Calculated properties

crystal & space group & case & functional & remark & result & measured \\
\hline
Ruddlesden-Popper HfO$_4$Sr$_2$ & - & -1.6% biaxial strain in the (100) plane & PBE & - & lattice constant c 12.62 Å; density 6.547 g/cm³; mean distance to the nearest neighbour 2.148 Å; shortest distance from Sr to its first shell of neighbours 2.372 Å; longest distance from Sr to its first shell of neighbours 2.372 Å; strain normal to the (100) plane 0.765 % & - \\
BiGe$_2$Nb$_2$Sb & P4mm & -0.8% biaxial strain in the (100) plane & PBEsol & - & lattice constant c 8.216 Å; density 9.596 g/cm³; mean distance to the nearest neighbour 2.748 Å; shortest distance from Ge to its first shell of neighbours 2.640 Å; longest distance from Ge to its first shell of neighbours 2.734 Å; strain normal to the (100) plane 0.612 % & - \\
InCrO3 & R3c & -1% biaxial strain in the (10-10) plane & PBE & - & lattice constant c 13.72 Å; density 6.410 g/cm³; mean distance to the nearest neighbour 2.010 Å; shortest distance from O to its first shell of neighbours 1.976 Å; longest distance from O to its first shell of neighbours 2.299 Å; strain normal to the (10-10) plane 0.859 % & - \\
CoMo$_2$NiSi$_2$ & R$\bar{3}$m & -0.75% uniaxial strain along [11-20] & PBEsol & - & lattice constant c 18.79 Å; density 7.114 g/cm³; mean distance to the nearest neighbour 2.378 Å; shortest distance from Ni to its first shell of neighbours 2.371 Å; longest distance from Ni to its first shell of neighbours 2.414 Å; mean transverse strain 0.307 % & - \\
AuSbTe$_2$ & R3m & -1.5% biaxial strain in the (11-20) plane & PBE & - & lattice constant c 20.89 Å; density 8.676 g/cm³; mean distance to the nearest neighbour 2.893 Å; shortest distance from Te to its first shell of neighbours 2.817 Å; longest distance from Te to its first shell of neighbours 3.320 Å; strain normal to the (11-20) plane 1.690 % & - \\
FeMnNi$_6$ & P4/mmm & +1.5% biaxial strain in the (100) plane & PBEsol & - & lattice constant c 7.108 Å; density 8.854 g/cm³; mean distance to the nearest neighbour 2.457 Å; shortest distance from Fe to its first shell of neighbours 2.451 Å; longest distance from Fe to its first shell of neighbours 2.494 Å; strain normal to the (100) plane -1.707 % & - \\
HfO$_6$RuSr$_2$ & I4/m & +0.8% uniaxial strain along [100] & PBEsol & - & lattice constant c 8.027 Å; density 7.192 g/cm³; mean distance to the nearest neighbour 2.111 Å; shortest distance from Hf to its first shell of neighbours 2.041 Å; longest distance from Hf to its first shell of neighbours 2.049 Å; mean transverse strain -0.228 % & - \\
Al$_2$Li$_3$Sb$_2$ & C2/m & - & PBEsol & doubtful & lattice constant c 5.460 Å & - \\
MoTi & R$\bar{3}$m & - & PBEsol & doubtful & lattice constant c 12.11 Å & - \\
zirconium monosulfide & P4/nmm & +2% biaxial strain in the (100) plane & r²SCAN & - & lattice constant c 5.667 Å; density 5.579 g/cm³; mean distance to the nearest neighbour 2.624 Å; shortest distance from Zr to its first shell of neighbours 2.624 Å; longest distance from Zr to its first shell of neighbours 2.965 Å; strain normal to the (100) plane -2.042 % & unstrained ZrS (P4/nmm): a = 3.55, c = 6.31 Å (diffraction) \\
rhombohedral aluminum carbide & - & +3.6% biaxial strain in the (11-20) plane & PBE & - & lattice constant c 26.02 Å; density 2.776 g/cm³; mean distance to the nearest neighbour 2.009 Å; shortest distance from Al to its first shell of neighbours 1.981 Å; longest distance from Al to its first shell of neighbours 2.279 Å; strain normal to the (11-20) plane -1.618 % & unstrained Al4C3 (R-3m): a = 3.33, c = 24.89 Å (X-ray diffraction); unstrained Al4C3 (hexagonal, R-3m): density = 2.95 g/cm³ (298 K) \\
Y2CrMnO6 & P-6m2 & -1.2% biaxial strain in the (10-10) plane & PBE & - & lattice constant c 11.53 Å; density 5.037 g/cm³; mean distance to the nearest neighbour 1.998 Å; shortest distance from Y to its first shell of neighbours 2.260 Å; longest distance from Y to its first shell of neighbours 2.288 Å; strain normal to the (10-10) plane 1.284 % & - \\